First-principles data

Compound, Space group, Theory, Result, experiment
NaBiTi2O6, Pmc21, DFT (r2SCAN), E_form -2.65 eV/atom, -
Fe3Ru4Ge, Im-3m, DFT (r2SCAN), √⟨v_F²⟩ 3.21 10⁵ m/s, -
PtCaH₆, #216, r²SCAN+rVV10, magnetic moment per atom 0.00 μB/atom, -
LuSeCl, #59, r²SCAN+D4, E_form -2.32 eV/atom, -
Ga₃Ir, #136, DFT (r2SCAN), volume per atom 17.6 Å^3/atom, -
CsB₃O₅, #19, DFT (r2SCAN), volume per atom 13.7 Å^3/atom, volume = 13.49 Å³/atom (diffraction)
CsAsSe₂, #14, r²SCAN+rVV10, mass per unit volume 4.20 g/cc; signed distance to the hull of all other phases (positive above) 44 meV/atom; cohesion energy 3.03 eV/atom, -
KCdSb, P63/mmc, DFT (r2SCAN), computed min. direct gap 0.52 eV, -